Computed values

[TPSS] AlScY₂O₆ in R-3, No. 148, +1.6% [0001] uniaxial strain, lateral dimensions fixed: calculated minimum vertical band gap = 4.726 eV
[DD-PBE0] MgSr₂H₆ in P-3m1, No. 164, +2% axial strain in the [11-20] direction: calculated minimum vertical band gap = 4.407 eV
[B3LYP] Si₄Ge₃Sn in Pmm2, No. 25, (010) biaxial strain, ε∥ = +4.5%, ε⊥ = 0: calculated minimum vertical band gap = 1.195 eV
[HSE06+D3] GaBN₂ in P-6m2, No. 187, at a pressure of 2 GPa: calculated minimum vertical band gap = 3.107 eV
[HISS+SOC] Zn₆SSeTe₄ in Cm, No. 8: calculated minimum vertical band gap = 2.200 eV
[MS0] Ga₅In₂P₇ in R3m, No. 160: calculated minimum vertical band gap = 1.405 eV
[HSE06+D3(BJ)] C13H10N4O5 in C2, at 2 GPa: calculated minimum vertical band gap = 2.775 eV
[r²SCANh] Ga₂MgSSe₃ in P1, No. 1: calculated minimum vertical band gap = 3.166 eV
[HSE06] Ba2HgAs2 in Cmc21, -1.6% biaxial strain in the (001) plane: calculated minimum vertical band gap = 0.641 eV
[WC] Ir₂Cd₂RbKCl₁₂ in C2, No. 5, -1% axial strain in the [100] direction: calculated minimum vertical band gap = 2.146 eV
[PBEsol] BaCuSF (barium copper sulfide fluoride) in P4/nmm, No. 129: calculated minimum vertical band gap = 1.504 eV; vs expt.: band gap 3.2 eV (P4/nmm, 298 K, bulk, undoped)
[GW (G0W0 from PBEsol)] tetragonal germanium disulphide in I-42d, No. 122: calculated minimum vertical band gap = 3.914 eV
[r²SCAN+D3(BJ)-ATM] C₁₄H₄S₁₂ in P-1, No. 2, at a pressure of 6 GPa: calculated minimum vertical band gap = 0.714 eV
[TPSSh] wurtzstannite HgCu₂GeS₄: calculated minimum vertical band gap = 0.927 eV; vs expt.: band gap 1.6 eV (high-temperature orthorhombic)
[HISS] WTiO₅ in C2/c, No. 15: calculated minimum vertical band gap = 4.202 eV
[HSE06] CdCl₂ (cadmium dichloride) in R-3m, No. 166: calculated minimum vertical band gap = 4.998 eV; vs expt.: band gap 6.4 eV (single crystal, near-normal-incidence reflectance)
[revM06] SrHOF in P6₃mc, No. 186, +3% shear deformation between [1-100] and [11-20]: calculated minimum vertical band gap = 8.213 eV
[HSE06] CdPb₄Se₅ in R-3m, No. 166: calculated minimum vertical band gap = 0.888 eV
[HSE06] In4AlN5 in Cm, -1.5% biaxial strain in the (001) plane: calculated minimum vertical band gap = 1.119 eV
[HSE06] Cd2SeTe in P-4m2, +2% uniaxial strain along [100]: calculated minimum vertical band gap = 1.010 eV
[HSE06] BiPbAsSe₅ in P-1, No. 2: calculated minimum vertical band gap = 1.583 eV, Voigt–Reuss–Hill shear modulus = 11.87 GPa, modulus of elasticity (Hill average) = 27.80 GPa, Poisson's ratio (Voigt–Reuss–Hill average) = 0.172, aggregate compressional wave velocity VP = 2.213 km/s, aggregate shear-wave velocity VS = 1.393 km/s
[HLE17] CaBaSbH in P6₃mc, No. 186: calculated minimum vertical band gap = 2.281 eV
[HSE06+D3] fcc Ar in Fm-3m: calculated minimum vertical band gap = 10.17 eV, harmonic mean of the directional hole effective masses = 3.548 mₑ; vs expt.: band gap 14.2 eV (exciton series limit in absorption and reflection)
[HSE06+D3(BJ)] SnZrSSe₃ in Cm, No. 8, (100)-plane biaxial strain: -0.8% (remark: doubtful): calculated minimum vertical band gap = 0.757 eV